DFT results

## scheelite-type NaO4I (No. 88), pressurized to 3 GPa
GGA-PBE results
lowest optical phonon at the zone centre (negative if imaginary): 93.14 cm⁻¹
mean electronic relative permittivity: 3.380
long-wavelength refractive index (mean over directions): 1.839
observed: NaO4I (I41/a) at ambient pressure: refractive index = 1.743 (powder, at 589 nm, along c, grain immersion in white light)

## barium zirconium tin oxide Ba6ZrSnO2 (No. 123), uniaxially strained by +3% along [001]
DFT-LDA results
mean transverse strain: -0.675 %